r2SCAN+rVV10 run on ErUPt6 (P4/mmm) finished: share of sunlight that a flat surface absorbs = 48 %, transmittance of daylight through a film 10 nm thick = 13 %, plasmonic quality −ε1/ε2 at 633 nm = 0.00, reflectance at 633 nm = 51 %, mean ε2 of the transitions between bands from 800 to 2500 nm = 19.0, mean absorption of a small sphere in water from 700 to 1350 nm = 2.7 μm² per μm³
r2SCAN+rVV10 run on gallium bismuth telluride (GaBi₂Te) (P4/mmm, tetragonal), (211)-oriented surface (remark: perhaps lowered by a distortion) finished: surface energy = 0.3 J/m²
HSE06, on the structure from r2SCAN run on manganese indium molybdenum selenide (Mn₂InMo₃Se₈) (R3̄m, rhombohedral) finished: electronic permittivity = 8.41
Boltzmann equation in r2SCAN+rVV10 run on silver mercury aluminum telluride (AgHg₂AlTe₄) (I4̄2m, tetragonal) finished: share of the lattice thermal conductivity that is tunnelling between modes at 300 K by the Boltzmann equation in r2SCAN = 18.00 %, ratio of the best direction's lattice thermal conductivity to the worst's at 300 K by the Boltzmann equation in r2SCAN = 1.35, lattice thermal conductivity in its worst direction at 300 K by the Boltzmann equation in r2SCAN = 0.44 W/(m K), mean width of the phonons, as a share of their frequency, at 300 K by the Boltzmann equation in r2SCAN = 7.60 %, mean lattice thermal conductivity at 300 K by the Boltzmann equation in r2SCAN = 0.54 W/(m K)
r2SCAN run on niobium osmium boride (NbOsB) (Pbam, orthorhombic), (230)-oriented surface finished: surface energy = 3.4 J/m²
r2SCAN run on Mo9Se11 (P63/m), (10-11) surface finished: work function = 5.5 eV
r2SCANh run on trirutile MgSb₂O₆ finished: static permittivity = 10
r2SCAN+rVV10 run on half-Heusler SnNiTi finished: lattice thermal conductivity along a at 300 K by the Boltzmann equation in r2SCAN = 18.60 W/(m K), lattice thermal conductivity along b at 300 K by the Boltzmann equation in r2SCAN = 18.60 W/(m K), lattice thermal conductivity along c at 300 K by the Boltzmann equation in r2SCAN = 18.60 W/(m K), free path beyond which half of the heat is carried at 300 K by the Boltzmann equation in r2SCAN = 107.2 nm, mean lattice thermal conductivity with one isotope of each element at 300 K by the Boltzmann equation in r2SCAN = 19.70 W/(m K), share of the heat-carrying phonons' scattering that is by four-phonon collisions at 300 K by the Boltzmann equation in r2SCAN = 3.0 % [measured: thermal conductivity = 7 W/(m K) (half-Heusler, 298 K, cast, total), thermal conductivity = 9 W/(m K) (half-Heusler, 298 K, total, approximate)]
r2SCAN, with independent particles run on Y₂MnCo₂ intermetallic (Immm, orthorhombic) finished: film's extinction coefficient k at 193 nm = 1.75, film's refractive index n at 193 nm = 1.08, thickness for an optical density of 3 at 193 nm = 64 nm
r2SCAN run on tin telluride (SnTe₂) (I4̄2d, tetragonal) finished: energy of formation = -0.2 eV per atom
G0W0 from r2SCAN, before the exciton run on InNaGeSe₄ (P2₁/c, monoclinic) finished: computed band gap by G0W0, before the exciton = 2.92 eV
PBEsol run on yttrium molybdenum carbide (YMoC₂) (Pnma, orthorhombic), (102)-oriented surface finished: work function = 3.4 eV
r2SCAN run on indium aluminum selenide (InAlSe₂) (I4/mcm, tetragonal) (remark: without scattering by electrons) finished: lattice thermal conductivity along a at 300 K by the Boltzmann equation in r2SCAN = 0.63 W/(m K), lattice thermal conductivity along b at 300 K by the Boltzmann equation in r2SCAN = 0.63 W/(m K), lattice thermal conductivity along c at 300 K by the Boltzmann equation in r2SCAN = 4.52 W/(m K), mean lattice thermal conductivity with one isotope of each element at 300 K by the Boltzmann equation in r2SCAN = 1.94 W/(m K), lattice thermal conductivity in its best direction at 300 K by the Boltzmann equation in r2SCAN = 4.52 W/(m K)
r2SCAN run on scandium titanium nitride (Sc₂Ti₂N₃) (C2/m, monoclinic), (101)-oriented surface finished: surface energy = 1.8 J/m²
r2SCAN run on copper silicide (Cu₃Si) (P6₃/mmc, hexagonal) finished: energy of formation = -0.1 eV per atom [measured: Cu3Si (phase not stated): formation enthalpy = -13.6 kJ/mol]
the Bethe-Salpeter equation (on r2SCAN's bands) run on CaFe2O4-type In₂SrO₄ finished: binding energy of the lowest singlet exciton by the Bethe-Salpeter equation = 0.228 eV, separation of the lowest singlet from the first that isn't dark = 172 meV, height of the first bright exciton above the lowest singlet = 190 meV
Slack's formula on r2SCAN's elastic constants run on La3NTe3 (Pnma) finished: lattice thermal conductivity at 300 K by Slack's formula = 1.14 W/(m K)
r2SCAN run on wolframite-type TaScO₄ finished: lattice thermal conductivity along a at 300 K by the Boltzmann equation in r2SCAN = 9.72 W/(m K), lattice thermal conductivity along b at 300 K by the Boltzmann equation in r2SCAN = 6.74 W/(m K), lattice thermal conductivity along c at 300 K by the Boltzmann equation in r2SCAN = 11.86 W/(m K), free path beyond which half of the heat is carried at 300 K by the Boltzmann equation in r2SCAN = 41.7 nm, mean lattice thermal conductivity with one isotope of each element at 300 K by the Boltzmann equation in r2SCAN = 9.45 W/(m K), share of the heat-carrying phonons' scattering that is by four-phonon collisions at 300 K by the Boltzmann equation in r2SCAN = 3.0 %
r2SCAN run on MgNi2Ge2 (I4/mmm) finished: volume = 15 Å³ per atom
r2SCAN run on SrTa4O11 (P6322) finished: lattice thermal conductivity along a at 300 K by the Boltzmann equation in r2SCAN = 1.74 W/(m K), lattice thermal conductivity along b at 300 K by the Boltzmann equation in r2SCAN = 1.74 W/(m K), lattice thermal conductivity along c at 300 K by the Boltzmann equation in r2SCAN = 3.09 W/(m K), free path beyond which half of the heat is carried at 300 K by the Boltzmann equation in r2SCAN = 9.3 nm, mean lattice thermal conductivity with one isotope of each element at 300 K by the Boltzmann equation in r2SCAN = 2.23 W/(m K), share of the heat-carrying phonons' scattering that is by four-phonon collisions at 300 K by the Boltzmann equation in r2SCAN = 21.8 %
r2SCAN run on YAB (YAl₃B₄O₁₂) (R32, rhombohedral) finished: bulk modulus = 205 GPa
r2SCAN run on CaRhSn₂ intermetallic (Cmcm, orthorhombic), (021)-oriented surface finished: work function = 3.5 eV
PBEsol run on scandium hafnium nitride (Sc₂HfN₃) (Immm, orthorhombic) finished: density = 7.68 g/cm³, energy above competing phases = -4 meV/atom, states at Fermi level = 0.18 per eV per atom
vdW-DF-cx run on InSbTe4 (C2/m) finished: energy of formation = -0.1 eV per atom
phonons alone in r2SCAN, at 300 K run on scandium palladium silicide (Sc₅Pd₄Si₆) (Immm, orthorhombic) finished: mean free path of electrons at 300 K in r2SCAN = 7.5 nm
r2SCAN run on La₃Mn₄Sn₄ intermetallic (Immm, orthorhombic) finished: net moment = 0.0 μB per atom
r2SCAN+rVV10 run on gallium telluride (Ga₄Te₃) (Pnnm, orthorhombic), (101)-oriented surface finished: surface energy = 0.4 J/m²
HSE06 run on gallium aluminum nitride (Ga₂AlN₃) (Cmc2₁, orthorhombic) finished: computed least direct gap = 4.02 eV [measured: Ga2AlN3 (alloy, P63mc): band gap = 4.09 eV (film, photoluminescence peak)]
r2SCAN run on RuYCaSrO₆ (Pc, monoclinic), (113̄)-oriented surface finished: surface energy = 1.3 J/m²
HSE06 run on magnesium beryllium tin phosphide (MgBeSn₂P₄) (I4̄, tetragonal) finished: volume = 22 Å³ per atom
r2SCAN run on mercury cadmium sulfide (Hg₂CdS₃) (Cc, monoclinic) finished: lattice thermal conductivity along a at 300 K by the Boltzmann equation in r2SCAN = 0.54 W/(m K), lattice thermal conductivity along b at 300 K by the Boltzmann equation in r2SCAN = 0.49 W/(m K), lattice thermal conductivity along c at 300 K by the Boltzmann equation in r2SCAN = 0.65 W/(m K), free path beyond which half of the heat is carried at 300 K by the Boltzmann equation in r2SCAN = 6.8 nm, mean lattice thermal conductivity with one isotope of each element at 300 K by the Boltzmann equation in r2SCAN = 0.57 W/(m K), share of the heat-carrying phonons' scattering that is by four-phonon collisions at 300 K by the Boltzmann equation in r2SCAN = 34.4 %
Boltzmann equation in r2SCAN run on Sr₃B₂O₆ (R3̄c, rhombohedral) finished: share of the lattice thermal conductivity that is tunnelling between modes at 300 K by the Boltzmann equation in r2SCAN = 35.00 %, ratio of the best direction's lattice thermal conductivity to the worst's at 300 K by the Boltzmann equation in r2SCAN = 1.13, lattice thermal conductivity in its worst direction at 300 K by the Boltzmann equation in r2SCAN = 1.25 W/(m K), mean width of the phonons, as a share of their frequency, at 300 K by the Boltzmann equation in r2SCAN = 4.50 %, mean lattice thermal conductivity in r2SCAN at 300 K = 1.36 W/(m K)